Calculated properties

## ScSe2TaTe2 [P3m1]
PBE+D3(BJ) results
electronic density of states near the Fermi level (within about 0.4 eV): 0.541 states/eV per atom

## Ge4Se2SnTe3(0 1 0) slab [Cm], thickness t = 4.1 Å
DFT (LDA) results
ionization energy: 4.8 eV

## face-centered cubic Pt
DFT (PBEsol) results
volume: 15 Å3/atom
expt.: volume 15.08 Å³/atom (diffraction)

## ordered Al0.75In0.25N [Pm-3m]
PBE+D3 results
volume: 10 Å3/atom

## In [I4/mmm]
WC results
volume: 26 Å3/atom
expt.: volume 25.49 Å³/atom (diffraction)

## 1T-PtSSe, 2D slab, 2L
PBE+D3(BJ) results
cleaving energy: 0.7 J m-2

## CdLi4P2(11-20) slab [R-3m], thickness t = 10.9 Å
PBE+D3(BJ) results
remark: doubtful: it includes the strain energy of another functional's geometry
γ_surf: 0.7 J m-2

## GeSi5N8 [Pm], neutral Si vacancy (site 4 of 5), 28-atom cell, from the pure elements
DFT (PBEsol) results
remark: doubtful: the cell isn't fully relaxed
formation enthalpy: 11.9 eV

## CdFSbSr [P4/nmm]
PBE+D3(BJ) results
conduction-band effective mass: 0.20 m_0

## AsGa2InP2 [Imm2]
DFT (PBE) results
conduction-band effective mass: 0.04 m_0

## AsGa3N2 [Cmc21], neutral Ga vacancy (3-fold site), supercell size: 36 atoms, reference: pure elements
r2SCAN+D3(BJ) results
formation enthalpy: 5.1 eV

## O9Pb3Ti2Zr [P4mm], Sb-on-Pb substitution (site 3 of 3), substitution level 1/6
PET-OMat-S (machine-learned potential) results
energy of substitution: 1.2 eV

## AuNiSn2(11-20) slab [P-3m1], thickness t = 6.3 Å
DFT (PBE) results
γ_surf: 0.8 J m-2

## Pd4Pt [R-3m], neutral Pd vacancy (next to 9 Pd and 3 Pt), Pd-rich environment, 35 atoms per supercell
DFT (PBEsol) results
formation enthalpy: 1.3 eV

## Ru3Ta [Pm-3m], neutral Ru vacancy, Ta-rich environment, 32 atoms per supercell
DFT (PBEsol) results
formation enthalpy: 2.4 eV

## ordered AlP0.25As0.75(0 1 0) slab [Cm], thickness t = 6.0 Å
PET-OMat-S+D3(BJ) (machine-learned potential) results
γ_surf: 0.9 J m-2

## BiSb3Se3Te3, neutral Se vacancy (next to 1 Bi and 5 Sb) in a sheet, cell size N_atoms = 20
DFT (PBE) results
computed widest gap in the density of states around EF: 0.393 eV
computed HOMO-LUMO energy gap ΔEHL: 0.320 eV

## BiO4Ta(1 1 0) slab [I41/amd], thickness t = 10.6 Å
revPBE results
ionization energy: 7.1 eV

## MoP3TaW(0 1 0) slab [Amm2], thickness t = 9.7 Å
DFT (r2SCAN) results
computed band-gap energy: 0.0 eV

## ordered FeTe0.5Se1.5 [Pm]
DFT (r2SCAN) results
mean bond length at the Te site for 3-fold coordination: 2.478 Å
mean bond length at the Se site for 3-fold coordination: 2.405 Å

## ordered SnSe0.25S0.75 [Pm]
HSE06@PBE results
computed band-gap energy: 1.0 eV
expt.: SnSe0.25S0.75 (alloy, orthorhombic, Pnma): smallest direct gap 1.2 eV (film, UV-Vis transmission)

## Al2CO(11-20) slab [P-6m2], thickness t = 8.7 Å
HSE06@PBE results
computed band-gap energy: 3.2 eV

## Ag2CuIn(11-20) slab [P3m1], thickness t = 4.5 Å
DFT (r2SCAN) results
work function: 4.5 eV

## AlAs2Ga4PSb2 [Cm]
PET-OMAD-S+D3(BJ) (machine-learned potential) results
E_f: -0.2 eV atom⁻¹